Computed values

Calculations on HfFe (P-6m2) with r²SCAN+rVV10 yield a net spin moment of 0.00 μB/atom. Experiment gives Al3Zr (I4/mmm) a volume of 17.28 Å³/atom (diffraction). Calculations on L12 Al<sub>3</sub>Zr (Pm-3m, #221) with MACE-MPA-0 (machine-learned potential) yield a mean atomic volume of 17.1 Å^3/atom.